{"formula": "cubic Fe3Co4In", "sg": "Im-3m, #229", "xc": "r²SCAN", "bulk modulus [GPa]": 187}
{"formula": "monoclinic Na2Ti3F8", "sg": "C2/m, #12", "xc": "r2SCAN+U", "bulk modulus [GPa]": 40}
{"formula": "rhombohedral iron(III) fluoride", "sg": "R-3c, #167", "xc": "r2SCAN+U+rVV10", "bulk modulus [GPa]": 34, "experiment": "bulk modulus = 14 GPa (time-of-flight neutron powder diffraction to 8.28 GPa)"}
{"formula": "cubic CaAuSb", "sg": "F-43m, #216", "xc": "r2SCAN+rVV10", "bulk modulus [GPa]": 68}